{"compound": "Mg7ZnO8", "space_group": "R-3m", "method": "LMBJ", "m_h* (harmonic average over directions) [m0]": 2.012}
{"compound": "Ti3Ru2In3", "space_group": "P-62m", "method": "WC", "remark": "doubtful: it includes the strain energy of another functional's geometry", "heat of formation [eV per atom]": -0.3}
{"compound": "C54 RuAl2", "system": "+1.2% uniaxial strain parallel to [010]", "method": "HSE06", "calculated lowest direct bandgap [eV]": 1.727, "E_strain [meV/atom]": 1.888, "uniaxial stress σ (positive in tension) [GPa]": 3.666}
{"compound": "Hf2MnPt9", "space_group": "I4/mmm", "method": "PET-OMat-S (machine-learned potential)", "remark": "not the ground state", "mean atomic volume [A^3/atom]": 16}
{"compound": "GeSc2Te4", "space_group": "I-4m2", "method": "r2SCAN+rVV10", "mean atomic volume [A^3/atom]": 29}
{"compound": "Hg3ZnS2Se2", "space_group": "P3m1", "system": "+1% strain along the [1-100] axis, no transverse cell relaxation", "method": "LDA", "E_strain [meV/atom]": 0.515, "uniaxial stress σ (positive in tension) [GPa]": 0.780}
{"compound": "MoMnIrGe", "space_group": "F-43m", "system": "+2% uniaxial strain along [001]", "method": "LDA", "net spin moment [Bohr magnetons per atom]": 0.5}
{"compound": "TiSi3TaC5", "space_group": "P3m1", "method": "PBEsol", "mean atomic volume [A^3/atom]": 12}
{"compound": "chalcopyrite copper indium telluride", "observed": "volume = 29.33 Å³/atom (diffraction)", "method": "r2SCAN", "mean atomic volume [A^3/atom]": 30}
{"compound": "Cs2LiMnH6", "space_group": "P-3m1", "method": "LDA", "mean atomic volume [A^3/atom]": 15}
{"compound": "Na2SnBrI3", "space_group": "I4mm", "system": "at 1.5 GPa", "method": "r2SCANh", "calculated lowest direct bandgap [eV]": 1.326}
{"compound": "In4GaScN6", "space_group": "Pmm2", "method": "PET-OMAD-S (machine-learned potential)", "mean atomic volume [A^3/atom]": 15}